First-principles data

LAK run on AlGaP2 (P-4m2), 1 + 1 superlattice finished: mean atomic volume = 20.9 Å^3/atom
DFT-PBEsol run on Ag3Au3InSn (P-6m2), 3 + 3 superlattice finished: mean atomic volume = 18.1 Å^3/atom
HSE06@PBE run on BiSbTe3, nanosheet finished: computed bandgap energy = 1.24 eV
SevenNet-0 (machine-learned potential) run on Au2AlPbO4 (P-6m2), 2 + 2 superlattice finished: Voigt–Reuss–Hill shear modulus = 28.29 GPa, modulus of elasticity (Hill average) = 79.39 GPa, Poisson's ratio (Voigt–Reuss–Hill average) = 0.403, longitudinal sound velocity v_l (polycrystalline) = 4.151 km/s, S-wave velocity of the polycrystalline material = 1.673 km/s, elastic Debye temperature θ_D = 232.8 K
DFT (LDA) run on BaSrHfSnO6 (F-43m), 1/1 superlattice (remark: doubtful) finished: harmonic average of the effective mass of holes over crystal directions = 1.160 m_e
revPBE run on MnFeNi2Ge2 (P-6m2), 2 + 2 superlattice (remark: doubtful: it includes the strain energy of another functional's geometry) finished: formation energy per atom = -0.16 eV atom⁻¹
DFT-PBEsol run on EuSrAg2As2 (P-3m1) finished: total magnetic moment per atom = 1.17 μB/atom
DFT-r2SCAN run on Ti2MoWCN (Pmm2), 2 + 2 superlattice finished: near-Fermi-level density of states (DOS, window half-width ≈ 0.4 eV) = 0.670 states/eV per atom
DFT-PBE run on BaAgBi (P63/mmc) finished: a-axis lattice constant = 5.017 Å, c-axis lattice parameter = 9.433 Å, ρ = 7.336 g cm⁻³, average nearest-neighbor distance ⟨d_NN⟩ = 3.176 Å, average nearest-neighbor distance around Ag (CN = 3) = 2.896 Å; vs observed: a = 4.949, c = 9.132 Å (powder XRD)
DFT-PBE run on TiMoSiGe (P3m1), 3/3 superlattice finished: near-Fermi-level density of states (DOS, window half-width ≈ 0.4 eV) = 0.618 states/eV per atom
DFT-PBE run on Sc2TaNbO8 (Cmmm), 1 + 1 superlattice finished: mean atomic volume = 12.1 Å^3/atom
HSE06@PBE run on plumbous bromide (PbBr2), nanosheet, bilayer, 0° twist, Br atop Br finished: computed direct band gap = 3.732 eV